formula, space group, system, theory, remark, result, expt.
tetragonal MgAl2Te4, I-4, "temperature: 300, mass of: Al, mass: 127.6", "Boltzmann equation in r2SCAN, with Al's mass set to 127.6", -, "share of the lattice thermal conductivity that is tunnelling between modes at 300 K by the Boltzmann equation in r2SCAN, with one element's mass changed 0.85 %; share of the heat-carrying phonons' scattering that is by four-phonon collisions at 300 K by the Boltzmann equation in r2SCAN, with one element's mass changed 8.6 %; free path beyond which half of the heat is carried at 300 K by the Boltzmann equation in r2SCAN, with one element's mass changed 100.1 nm; lattice thermal conductivity along a at 300 K by the Boltzmann equation in r2SCAN, with one element's mass changed 3.84 W/(m K); lattice thermal conductivity along b at 300 K by the Boltzmann equation in r2SCAN, with one element's mass changed 3.84 W/(m K); lattice thermal conductivity along c at 300 K by the Boltzmann equation in r2SCAN, with one element's mass changed 5.57 W/(m K)", -
CsYCdSe3, Cmcm, (110) surface, r2SCAN+rVV10, -, surface energy 0.54 J/m2, -
monoclinic BaIn4Se7, Pc, -, HSE06, -, calculated band gap 2.12 eV, -
rhombohedral Cu2O3, R-3c, -, Boltzmann equation in r2SCAN+U, -, "mean width of the phonons, as a share of their frequency, in r2SCAN+U at 300 K 0.8 %", -
rhombohedral CaMg3Bi3 (12-32), R3c, -, r²SCAN, -, surface energy 0.40 J/m2, -
distorted infinite-layer CaFeO2, -, -, r2SCAN+U, -, volume 12.8 Å³/atom, CaFeO2 (P4/mmm): volume = 12.69 Å³/atom (diffraction)
NaClO3, P213, -, r²SCAN, -, density 2.53 g/cm³; energy above competing phases 121 meV/atom; cohesive energy 2.91 eV/atom, "density = 2.49 g/cm³ (cubic, single crystal, 298 K)"
monoclinic DyICl2, C2/m, window: 120 400, HSE06+D3, with a line 68% as strong at 259 cm⁻¹, strongest Raman line between 120 and 400 cm⁻¹ in HSE06 145 cm⁻¹, -
chalcopyrite AgAlSe2, -, -, "AMSET without the carriers' screening of phonons (r2SCAN's bands fitted to HSE06's, with spin-orbit coupling)", -, mobility of holes at 600 K by AMSET 5 cm²/(V s); peak power factor with holes at 600 K by AMSET 11.0 μW/(cm K²); Seebeck coefficient with 10¹⁹ holes per cm³ at 600 K by AMSET 502 μV/K; peak figure of merit with holes at 600 K for an assumed lattice 0.45; mobility of holes at 600 K by AMSET along the second-best axis 5 cm²/(V s); rate at which polar phonons scatter holes in the pure crystal at 600 K 226.3 per ps, -
tetragonal NaLaNb4O12 (110), I4/mmm, -, r2SCAN+rVV10, may be polar, surface energy 1.25 J/m2, -
tetragonal Zr4CuZn, P4/mcc, -, "r2SCAN, with independent particles", -, film's extinction coefficient k at 193 nm 1.67; film's refractive index n at 193 nm 1.09, -
cubic Na2Pd6P, Fm-3m, -, r²SCAN, -, volume 16.4 Å³/atom, -